Computed values

monoclinic Bi₂ScS₄Br (101) (P2₁/m, monoclinic) was studied in r²SCAN+rVV10, where its surface energy equals 0.25 J/m2. tetragonal PbWO₄ was studied in r²SCAN+rVV10, where its volume equals 14.8 Å³/atom. Experiment gives PbWO4 (I41/a) a volume of 15.04 Å³/atom (290 K, diffraction). Within a learned potential, harmonic, on a structure that the potential relaxed and DFT didn't, cubic LiBC₄N₄ (P4̄3m, cubic) is found to have a lowest optical phonon at Γ (negative if imaginary) by a learned potential of 63 cm⁻¹, a highest phonon at Γ without the LO shift by a learned potential of 2312 cm⁻¹, a lowest phonon among the waves that double the cell (negative if imaginary) by a learned potential of 29 cm⁻¹, a most imaginary phonon (negative, or 0 if there is none) by a learned potential of 0 cm⁻¹, a top of the phonon spectrum by a learned potential of 2313 cm⁻¹ and a mean phonon frequency by a learned potential of 633 cm⁻¹. orthorhombic LiSc₃S₄ (Cmmm, orthorhombic) was studied in phonons alone in r²SCAN, at 300 K, where its mean free path of electrons at 300 K in r2SCAN, with any correction for spin-orbit coupling equals 5.4 nm and its phonon-limited resistivity at 300 K in r2SCAN, with any correction for spin-orbit coupling equals 30.53 μΩ cm. monoclinic Ag₂ZnSiO₄ (Pc, monoclinic) was studied in strained cells' levels (r²SCAN, without spin-orbit coupling), where its electrons' deformation potential equals 3.9 eV. orthorhombic Y₂Cu₂Tl (Cmmm, orthorhombic) was studied in Meep, on r²SCAN, where its wire-grid extinction ratio at 248 nm equals 21.0 dB and its wire-grid transmittance at 248 nm equals 45 %. Zr5CdPb3 (P63/mcm) was studied in the bands' velocities (r²SCAN, with PBEsol's spin-orbit correction), where its plasma energy in r2SCAN, with any correction for spin-orbit coupling equals 2.52 eV. elpasolite Rb₂KGaF₆ was studied in r2SCAN, where its shear modulus equals 19 GPa and its Young's modulus equals 50 GPa. Within HSE06, monoclinic Cu₂CdGeSeS₃ (Cm, monoclinic) is found to have a theoretical band gap of 1.46 eV. rhombohedral InGeSe (R3̄m, rhombohedral) was studied in r²SCAN+rVV10, where its electron mass in the lightest direction equals 0.06 mₑ, its electron mass in the heaviest direction equals 0.07 mₑ, its electrons' distance to the next band at their edge equals 0.93 eV, its electrons' least distance to the next band, among the states near their edge equals 0.87 eV, its distance from the electrons' edge to the other spin's equals 0.00 eV and its hole mass in the lightest direction equals 0.08 mₑ. Mg2MnF6 (P42/mnm) (temperature: 300) was studied in Boltzmann equation in r²SCAN+U, where its mean width of the phonons, as a share of their frequency, in r2SCAN+U at 300 K equals 1.8 % and its share of the lattice thermal conductivity that is tunnelling between modes at 300 K by the Boltzmann equation in r2SCAN+U equals 7.67 %. tetragonal Mn₄GaAl₅ (P4/mmm, tetragonal) was studied in r2SCAN, where its largest atomic moment equals 3.19 μB, its magnetisation equals 0.00 T, its size of the spin polarisation at Fermi level equals 0.00 % and its lead of parallel spins over the best other order equals -29 meV per magnetic atom.